Calculated properties

According to r2SCAN, a sheet of MoSeTe (remark: doubtful) has an EA of 3.37 eV.

According to PET-MAD-S 1.6 (machine-learned potential), SnH2 (Fm-3m) has a bulk modulus of 52 GPa.

At the revTPSS level, TaMoCN (P3m1) (+1.2% shear strain between [0001] and [1-100]) shows a mean density of states in a window of roughly ±0.2 eV centred on EF of 0.263 states/eV per atom and an average Fermi velocity of 3.616 10⁵ m/s.

At the PBEsol level, ScMoC2 (P6_3/mmc, no. 194) shows a mean density of states in a window of roughly ±0.2 eV centred on EF of 0.622 states/eV per atom.

According to r2SCAN, TaNb3As2P2 (Pmm2) (-2.4% biaxial strain in the (001) plane) (remark: doubtful) has a mean density of states in a window of roughly ±0.2 eV centred on EF of 0.121 states/eV per atom.

According to PBEsol, Zr2Ti2CrN5 (Immm, no. 71) (+3% axial strain in the [100] direction) has an average volume per atom of 10.5 Å³ per atom.

According to PBE, SnSiO4 (P2_1, no. 4) (remark: doubtful: it includes the strain energy of another functional's geometry) has an E_f of -2.03 eV per atom.

At the SevenNet-0 (machine-learned potential) level, HfNbTi2O8 (P422, no. 89) (biaxially strained by -2.4% in the (100) plane) (remark: doubtful: the cells may differ in a second way, such as a distortion that only some of them made, so their differences needn't come from the stated change) shows an energy relative to the unstrained structure of 6.917 meV atom⁻¹ and a half-trace of the in-plane stress tensor (compression negative) of -7.586 GPa.

According to vdW-DF-cx, Rh2Au2CTe (P4mm, no. 99) has a calculated energy band gap of 0.00 eV.

According to LDA, GaBPSb (P3m1, no. 156) (biaxially strained by -0.8% in the (10-10) plane) has an average volume per atom of 18.4 Å³ per atom.

At the r2SCAN level, TaMo2 (I4/mmm) shows a mean density of states in a window of roughly ±0.2 eV centred on EF of 0.406 states/eV per atom and an average Fermi velocity of 7.988 10⁵ m/s.

At the HSE06@PBE level, a freestanding sheet of SnCdSe2 (remark: doubtful) shows an EA of 3.79 eV.

According to GW (G₀W₀@PBEsol), Al2PAs (P-4m2) (-1% uniaxial strain along [110]) has a calculated Eg (direct) of 2.019 eV.

At the CHGNet 0.3.0 (machine-learned potential) level, TiWRh2 (P4/mmm) (+0.8% biaxial strain in the (001) plane) shows an average volume per atom of 15.1 Å³ per atom.

According to HSE06@PBE, Zr2GeSiO8 (I-4, no. 82) has a calculated Eg (direct) of 6.359 eV.

According to LDA, tantalum arsenide (I4_1md, no. 109) (biaxially strained by -1.5% in the (001) plane) has a lowest zone-center optical phonon frequency (negative if imaginary) of 128.6 cm-1.

At the r²SCAN+D3(BJ) level, indium monotelluride (C2/m, no. 12) (remark: doubtful: it includes the strain energy of another functional's geometry) shows an E_f of -0.40 eV per atom. In the lab, InTe (I4/mcm) shows a formation enthalpy of -71.2 kJ/mol, or -0.369 eV/atom (298.15 K, direct synthesis in a calorimetric bomb).

At the LDA level, VMoS4 (P-6m2, no. 187) shows a calculated energy band gap of 0.00 eV.

According to r2SCAN, Al7PAs6 (R3) has a calculated density of 3.525 g/cm3, an average nearest-neighbour interatomic distance of 2.429 Å, a cell parameter a of 10.57 Å, a unit cell dimension c of 9.784 Å and a mean distance d_avg of the 4 nearest atoms from the Al site of 2.446 Å.

At the PBE level, VNiGe2Si2 (F222, no. 22) shows an E_f of 0.02 eV per atom.

According to PW91, TaIr (P4/mmm) has a mean density of states in a window of roughly ±0.2 eV centred on EF of 0.745 states/eV per atom and an average Fermi velocity of 6.281 10⁵ m/s.

According to optB86b-vdW, TiNbN2 (P4/mmm, no. 123) (under biaxial strain of -2.4% in the (001) plane, other dimensions fixed) has a calculated energy band gap of 0.00 eV.

At the r2SCAN level, PbRuO3 (Pm-3m, no. 221) (remark: doubtful) shows an average volume per atom of 12.4 Å³ per atom.

According to LDA, CsPbClBr2 (P4/mmm, no. 123) has an average electron effective mass of 0.17 m_e.

At the PBEsol level, In2AuSb3 (Cm, no. 8) (ordered P1 structure) shows an E_f of 0.05 eV per atom.

According to PBE+D4, CaMg2As2 (P-3m1, no. 164) has an average volume per atom of 23.4 Å³ per atom. Experimentally, it has a volume of 23.26 Å³/atom (diffraction).

According to SevenNet-0 (machine-learned potential), HgZnSn2O6 (R3, no. 146) has an elastic modulus C44 of 5.79 GPa and a Poisson's ratio from the Hill-averaged bulk and shear moduli of 0.430.

At the rigid-ion Morse (force field) level, SrCaTi2O6 (I-42m, no. 121) (sheared by +4.5% between the [100] and [001] axes) shows a lowest zone-center optical phonon frequency (negative if imaginary) of -32.53 cm-1.

At the GW (G₀W₀@PBE) level, bismuth tellurochloride (P6_3mc, no. 186) (+1.5% axial strain along [0001] at fixed cross-section) shows a calculated Eg (direct) of 1.944 eV. When unstrained BiTeCl (polar hexagonal layered, P63mc) is measured, the band gap is 0.7 eV (optical spectroscopy).

According to WC, TaNbV2O10 (Pm, no. 6) (biaxially strained by -0.5% in the (100) plane) has a calculated Eg (direct) of 1.678 eV.

At the PBE level, InGaAs2 (R-3m, no. 166) shows a mean density of states in a window of roughly ±0.2 eV centred on EF of 0.574 states/eV per atom and an average Fermi velocity of 7.686 10⁵ m/s.

At the GFN1-xTB (tight binding) level, NbW3S8 (P-6m2, no. 187) shows a lowest zone-center optical phonon frequency (negative if imaginary) of 13.00 cm-1.